Computed values

crystal; system; theory; remark; result; experiment
FeSi-type AlPd; (001) slab, thickness t = 9.8 Å; GGA-PBEsol; doubtful: it includes the strain energy of another functional's geometry; surface energy γ 1.6 J/m²; -
half-Heusler BiCoZr; -; r²SCAN; -; "unit cell dimension a 6.184 angstrom; mass density 10.09 g/cm³; average distance from each atom to its closest neighbor 2.678 angstrom; shortest nearest-neighbor distance 2.678 angstrom"; a = 6.174 Å (polycrystal, X-ray diffraction)